r2SCAN gives titanium copper hydride (TiCuH) (P4/mmm) a ρ_calc of 6.26 g/cc, an E_hull (compound itself excluded from the hull) of 127 meV/atom, a cohesive energy (E_coh) of 3.85 eV atom⁻¹ and a Fermi-level density of states of 0.54 per eV per atom.

r2SCAN+rVV10 gives the Lu-Pd-Zn compound LuPdZn (Pnma) a ρ_calc of 10.55 g/cc, an E_hull (compound itself excluded from the hull) of -50 meV/atom, a cohesive energy (E_coh) of 4.34 eV atom⁻¹ and a Fermi-level density of states of 0.39 per eV per atom.

r2SCAN gives lithium palladium hydride (Li2PdH2) (I4/mmm) an electrical resistivity due to phonon scattering at 300 K along the least resistive direction of 7.42 micro-ohm cm, a resistivity anisotropy ρ_max/ρ_min of 18.30, a ρph(77 K) from Ziman's formula with r2SCAN of 0.79 micro-ohm cm, a r2SCAN phonon-limited TCR at 300 K of 0.559 % per K, a r2SCAN Drude scattering time τ at 300 K of 42.7 fs and a ħω_p (r²SCAN) of 3.25 eV.

r2SCAN predicts that BBaNdO4 (P-6m2) has a V/N of 15.3 Å^3/atom.

r2SCAN gives ordered Na0.5Li0.5Bi (P4/mmm) a V/N of 26.1 Å^3/atom.

r2SCAN+U predicts that layered CrLiO2 (R-3m) has an E_f of -2.41 eV atom⁻¹.

PBEsol gives lithium titanium boride (Li4TiB4) (P-3m1) a line resistivity at 8 nm linewidth and 300 K (square cross-section) of 20.8 micro-ohm cm.

r2SCAN, harmonic predicts that silver cadmium bromide (AgCdBr3) (R3c) (element: Ag) has a one-dimensional root-mean-square displacement of silver at 298 K from r2SCAN of 0.198 angstrom.

PBE predicts that calcium tantalum phosphide (CaTaP2) (P6_3/mmc) has an E_f of -0.92 eV atom⁻¹.

an optimally tuned hybrid with spin-orbit coupling predicts that AsO6Sb3 (P-1) has a computed Eg of 3.81 eV.

HSE06 predicts that potassium niobium tungsten oxide (KNbWO6) (Ima2) has a V/N of 15.7 Å^3/atom.

r2SCAN+rVV10 predicts that CsAlGeS4 (I-4) has a V/N of 28.1 Å^3/atom.

r2SCAN gives BrCl3Pb (C2/m) an electronic dielectric constant of 4.43.

r2SCAN gives Y2Ti3MoO12 (P21) an electronic dielectric constant of 5.65, a wavenumber of the softest optical phonon of 71 cm⁻¹ and a highest phonon frequency at Γ with the non-analytical term correction of 889 cm⁻¹.

r2SCAN gives niobium molybdenum germanide (NbMoGe4) (P4/mmm) a ρ_calc of 8.49 g/cc, an E_hull (compound itself excluded from the hull) of 67 meV/atom, a cohesive energy (E_coh) of 4.77 eV atom⁻¹ and a Fermi-level density of states of 0.28 per eV per atom.

phonons alone in r2SCAN, at 300 K predicts that the Li-Pd-Pt compound Li3Pd2Pt (P-62m) has an electron MFP at 300 K from r²SCAN of 26.9 nm.

HSE06 predicts that BiITe (Pnma) has a computed Eg of 1.72 eV. Measurements on BiITe (trigonal polar layered, P3m1) find a band gap of 0.36 eV (optical spectroscopy).

r2SCAN gives tungsten cobalt phosphide (WCoP2) (P6_3/mmc) a bandwidth of hyperbolic dispersion of 0.00 eV, a chroma in the L*a*b* color space of 6, a CIE 1976 lightness (L*) of 73, an a* (+ red, − green) of 6, a CIELAB b* of -2 and a smallest principal value of ħω_p of 4.03 eV.

r2SCAN gives CsPd3HgO2 (R-3m) a ρ_calc of 6.57 g/cc, an E_hull (compound itself excluded from the hull) of 122 meV/atom, a cohesive energy (E_coh) of 3.29 eV atom⁻¹ and a Fermi-level density of states of 0.28 per eV per atom.

HSE06 predicts that O6Pb2SbY (C2/c) has a computed Eg of 3.95 eV.

HSE06 predicts that alpha-AlLiO2 (R-3m) has a computed Eg of 8.43 eV.

r2SCAN predicts that Y3Tc2Si3 (Cmcm) has an E_f of -0.75 eV atom⁻¹.

r2SCAN gives sodium vanadium oxide (NaVO3) (Pm) an E_f of -2.44 eV atom⁻¹. In experiments on NaVO3 (C2/c), the formation enthalpy is -1151 kJ/mol (298 K).

r2SCAN+rVV10 gives lithium calcium sulfide (Li2CaS2) (P-3m1) a V/N of 18.3 Å^3/atom.